Computed values

When C$_6$Si$_5$Sn (space group Cm, #8) (biaxially strained by +2.4% in the (001) plane) is calculated with GFN1-xTB (tight binding), the calculated E$_g$ is 1.74 eV.
We ran HSE06@PBE on NbO$_5$Ta (space group Pmm2, #25) (biaxially strained by +2% in the (001) plane) and found that its calculated E$_g$ is 3.39 eV.
We ran HSE03 on Pb2ZrTiO6 (space group Pmm2) and found that its calculated E$_g$ is 3.36 eV.
When Al8As7Sb (space group Pm) (+2.4% uniaxial strain along [010], other dimensions held) is calculated with LDA, the calculated E$_g$ is 1.12 eV.
When GeSi3C (space group Cm) (+1% biaxial strain in the (001) plane) is calculated with PBE, the calculated E$_g$ is 0.00 eV.
We ran RPBE on carborundum (SiC) (space group P6$_3$mc, #186) (biaxially strained by +1.6% in the (0001) plane) and found that its calculated E$_g$ is 1.95 eV. Measurements on unstrained SiC (6H, P63mc) find a band gap of 3.0 eV (UV-Vis-NIR transmission).
When common salt (NaCl) (with the lattice vectors of AgCl) is calculated with r²SCAN, the calculated E$_g$ is 6.11 eV. Measurements on unstrained NaCl (Fm-3m) find a band gap of 9.0 eV (approximate value).
We ran HSE06@PBE on SiSn (space group P6$_3$mc, #186) and found that its calculated E$_g$ is 0.71 eV.
We ran PBEsol on Cu3In2AlO6 (space group P-3m1) and found that its calculated E$_g$ is 0.51 eV.
When C$_2$SiTi (space group R3m, #160) (-2% uniaxial deformation along [0001]) is calculated with PW91, the calculated E$_g$ is 1.32 eV.
When Cs$_2$Rb$_2$S$_3$Se$_3$ (space group Cm, #8) is calculated with HSE06+D3(BJ), the calculated E$_g$ is 1.98 eV.
When Ti4WC5 (space group R-3m) (-0.8% biaxial strain in the (0001) plane) is calculated with LDA, the calculated E$_g$ is 0.00 eV.
When ilmenite-type lithium metaarsenate is calculated with GW (G0W0 from PBE), the calculated E$_g$ is 6.07 eV.
We ran PBE on Ge$_2$Se$_2$SnTe (space group P3m1, #156) (+1.5% uniaxial deformation along [11$\bar{2}$0]) and found that its calculated E$_g$ is 0.30 eV.
We ran PBE0@PBE on tetragonal germanium disulphide (space group I$\bar{4}$2d, #122) (biaxially strained by -1% in the (110) plane) and found that its calculated E$_g$ is 4.12 eV. Experimentally, unstrained GeS2 (amorphous, glass) has an optical gap of 3.2 eV (approximate).
When Al$_3$Cu$_2$Ru (space group P4mm, #99) (under 1.5 GPa) is calculated with PBEsol, the calculated E$_g$ is 0.00 eV.